Formula  Symmetry  System  Theory  V/N [Å³/atom]  experimental value
orthorhombic LiInF4  Pbcn  -  DFT-r2SCAN  11.5  volume 11.54 Å³/atom (diffraction)
monoclinic Nd2PdO4  P2_1/c  ISPIN = 1  DFT-r2SCAN  14.5  -
Sm2Te3  Pnma  -  DFT-r2SCAN  32.0  -
tetragonal CaHfN2  I4_1/amd  -  DFT-r2SCAN  12.9  -
orthorhombic CoCu2GaSb2  I2_12_12_1  -  r²SCAN+rVV10  17.0  -
rhombohedral SrZrTiTaN4  R3m  -  DFT-r2SCAN  12.0  -
monoclinic KC2HO2N10·H2O  P2_1/c  -  DFT-r2SCAN  11.9  volume 11.70 Å³/atom (170 K, diffraction)
Li4Sc3Zr7Ir8Cu3Sn6Sb4  Pm  -  DFT-r2SCAN  18.5  -
tetragonal MgGaAlTe4  I-4  -  DFT-r2SCAN  32.7  -
cubic magnesium metal (Mg)  Fd-3m  -  r²SCAN+rVV10  23.1  Mg (P63/mmc): volume 23.79 Å³/atom (diffraction)
rhombohedral RbTlMgSnO4  R3c  -  DFT-HSE06  18.4  -
trigonal Hf2Ru5Ga2  P-3m1  -  DFT-r2SCAN  15.1  -
tetragonal SrSnAs  P4/nmm  -  r²SCAN+rVV10  29.8  -
tetragonal LiY2Ru  P4/mbm  -  SCAN  21.1  -
BaLa2GeSe2  P-3m1  -  r²SCAN+rVV10  31.7  -
rhombohedral Ti2AgC  R-3m  -  DFT-r2SCAN  14.3  -
Ca4Fe14O25  R32  -  r²SCANh  11.4  -
triclinic Cs2WO(O2)F4  P-1  -  r²SCAN+rVV10  17.5  -
orthorhombic Be3MoN4  Pmn2_1  -  r²SCANh  8.8  -
Nb3Ir2PtAl2Sb  I-4m2  -  r²SCANh  18.7  -
orthorhombic YAcO3  Pnma  -  DFT-HSE06  15.9  -
LaGe  Cmcm  -  DFT-r2SCAN  27.0  -
KTa10Nb4S4  P4/mmm  -  DFT-r2SCAN  19.5  -
orthorhombic Ca3Ir3In  Cmcm  -  DFT-r2SCAN  22.5  -